First-principles data

crystal	symmetry	system	theory	average volume per atom [Å3/atom]	experimental value
half-Heusler PtSbY	-	+2% biaxial strain in the (001) plane	r²SCAN+SOC	24.3	unstrained PtSbY (F-43m): volume 23.05 Å³/atom (diffraction)
intermetallic Cu4MgPb	P-6m2, No. 187	at 10 GPa	CHGNet 0.3.0 (machine-learned potential)	14.2	-
rocksalt NSc	-	-	DFT-r2SCAN	11.5	volume 10.94 Å³/atom (diffraction)
scandium indium oxide (ScInO3)	R3c, No. 161	+0.5% biaxial strain in the (10-10) plane	RPBE	13.1	-
tantalum niobium selenide (TaNb3Se6)	Pm, No. 6	-1% biaxial strain in the (001) plane	PET-OMat-S (machine-learned potential)	20.6	-
indium gallium phosphide (InGaP2)	P3m1, No. 156	-	DFT-PBE	23.6	-
InGaS2	P-6m2	at 1.5 GPa	PET-MAD-S 1.6+D3(BJ) (machine-learned potential)	22.9	-
cubic CsPbBr3	Pm-3m	+3% uniaxial strain along [110]	PET-OMAD-S (machine-learned potential)	40.7	unstrained CsPbBr3 (Pm-3m): volume 40.45 Å³/atom (diffraction)
AsBa2Fe4P3	Amm2, No. 38	-	DFT-PBE	18.4	-
lead tin niobium oxide (Pb2SnNb3O9)	P-3m1, No. 164	-0.8% biaxial strain in the (0001) plane	PET-OMAD-S (machine-learned potential)	13.1	-
Ge2Ni6P	P-62m, No. 189	+2% biaxial strain in the (0001) plane	DFT-PBEsol	11.4	-
niobium tungsten oxide (NbWO4)	Cmmm, No. 65	-	DFT-PBEsol	11.3	-